Calculated properties

cubic ZrNH in F-43m, no. 216 was studied in PBEsol, where its calculated direct gap E_g,dir equals 1.766 eV.
Within HSE06, AgZn3InS5 in P1 is found to have a calculated direct gap E_g,dir of 2.465 eV.
Within GAM, trigonal CaTlO6I in P312, no. 149 is found to have a calculated direct gap E_g,dir of 1.651 eV.
tetragonal LiCuGa2Se4 in I-42m, no. 121 (keeping the LiCuAl2Se4 lattice) was studied in sX-LDA, where its calculated direct gap E_g,dir equals 1.770 eV.
Within HSE06, monoclinic SrV2O6 (strontium metavanadate) in C2/m, no. 12 (+2.4% (010) biaxial strain, out-of-plane dimension fixed) is found to have a calculated direct gap E_g,dir of 4.360 eV.
rhombohedral LuGa2AlO6 in R-3, no. 148 was studied in LDA, where its calculated direct gap E_g,dir equals 3.494 eV.
Within HSE12s, hexagonal mercuric oxide ((11-20) in-plane biaxial strain of +4.5%) is found to have a calculated direct gap E_g,dir of 3.005 eV.
hexagonal KIF2 in P6_3/mmc, no. 194 ((10-10) in-plane biaxial strain of +3%) was studied in WC, where its calculated direct gap E_g,dir equals 1.342 eV.
orthorhombic ordered Sn0.5Ge0.5O2 in Cmmm, no. 65 (+3% (001) biaxial strain, out-of-plane dimension fixed) was studied in GW (G₀W₀@HSE06), where its calculated direct gap E_g,dir equals 2.939 eV.
Within PBEsol, rhombohedral Cd2Zn3STe4 in R3m, no. 160 is found to have a calculated direct gap E_g,dir of 0.150 eV.
trigonal MgLaCuP2 in P3m1, no. 156 ((11-20) in-plane biaxial strain of -2.4%) was studied in r²SCANh+SOC, where its calculated direct gap E_g,dir equals 1.874 eV, its ΔE vs. the undeformed cell equals 12.91 meV per atom and its average in-plane stress (tensile positive) equals -4.320 GPa.
In2GaP3 in P3m1 (-0.75% biaxial strain in the (0001) plane) was studied in HSE06, where its calculated direct gap E_g,dir equals 1.443 eV.
tetragonal NaTaF6 (sodium hexafluorotantalate) in P4_2/mcm, no. 132 was studied in HISS+SOC, where its calculated direct gap E_g,dir equals 9.359 eV.
Within HSE06, monoclinic MgHgTeSe in Cm, no. 8 is found to have a calculated direct gap E_g,dir of 1.305 eV.
HfPtSi in F-43m was studied in M11-L, where its calculated direct gap E_g,dir equals 2.409 eV.
Within HSE06, rhombohedral InAl3PSb3 in R3m, no. 160 (under uniaxial strain of -3% in the [11-20] direction) is found to have a calculated direct gap E_g,dir of 0.887 eV, a ΔE vs. the undeformed cell of 7.391 meV per atom and an applied uniaxial stress (σ > 0 for tension) of -2.812 GPa.
monoclinic Zn2F3I in Cm, no. 8 was studied in HSE06+D3, where its calculated direct gap E_g,dir equals 4.333 eV.
Within r²SCAN+SOC, trigonal ordered Zn0.5Hg0.5Te in P3m1, no. 156 (remark: doubtful: the gap is so narrow that the bands may be crossed or inverted) is found to have a calculated direct gap E_g,dir of 0.068 eV.
trigonal Hf2CN4 in P-3m1, no. 164 (under uniaxial strain of +1% in the [0001] direction) was studied in DD-PBE0, where its calculated direct gap E_g,dir equals 3.884 eV.
Within HSE06, HgMoO4 in C2/c (-2.4% biaxial strain in the (100) plane) is found to have a calculated direct gap E_g,dir of 3.735 eV.
orthorhombic Ga2Al2PSb3 in Pmm2, no. 25 (keeping the Ga2Al2PAs3 lattice) was studied in r²SCAN+D3(BJ)-ATM, where its calculated direct gap E_g,dir equals 0.436 eV.
Within r2SCAN, monoclinic MgHgZnTe3 in Cm, no. 8 is found to have a calculated direct gap E_g,dir of 1.252 eV.
tetragonal potassium bifluoride was studied in HSE06, where its calculated direct gap E_g,dir equals 9.396 eV.
Within PBEsol, rhombohedral MgZrN2 in R-3m, no. 166 ((0001) in-plane biaxial strain of -3%) is found to have a calculated direct gap E_g,dir of 1.657 eV.
triclinic LuMoO4Br in P-1, no. 2 (under uniaxial strain of -1.6% in the [001] direction) was studied in DD-RSH-CAM+SOC, where its calculated direct gap E_g,dir equals 4.381 eV.
monoclinic HgN2 in C2/m, no. 12 was studied in HSE06, where its calculated direct gap E_g,dir equals 1.473 eV.
Within PBEsol+D3(BJ), monoclinic Mg2CdZnSe4 in Cm, no. 8 ((001) in-plane biaxial strain of +0.8%) is found to have a calculated direct gap E_g,dir of 1.434 eV.
Experiment gives unstrained TlBiS2 (R-3m) a band gap of 0.4 eV. rhombohedral TlBiS2 (thallium bismuth sulfide) in R3m, no. 160 (keeping the TlBiSe2 lattice) was studied in HSE06, where its calculated direct gap E_g,dir equals 1.583 eV.
Ag4Au2TaNbS8 in P-4m2 (-3% biaxial strain in the (001) plane) was studied in r²SCAN+SOC, where its calculated direct gap E_g,dir equals 1.784 eV.
Experimentally, unstrained SiO2 (P42/mnm) has an optical gap of 8.75 eV (single crystal, 290 K, optical absorption threshold). Within HSE06, beta-cristobalite SiO2 in I-42d (+1% uniaxial strain along [100]) is found to have a calculated direct gap E_g,dir of 7.533 eV.
Within HSE06, trigonal W3Se2Te4 in P3m1, no. 156 is found to have a calculated direct gap E_g,dir of 0.735 eV.
trigonal In2GaAlAs4 in P3m1, no. 156 (keeping the In2GaAlP4 lattice) was studied in M06-SX, where its calculated direct gap E_g,dir equals 1.284 eV.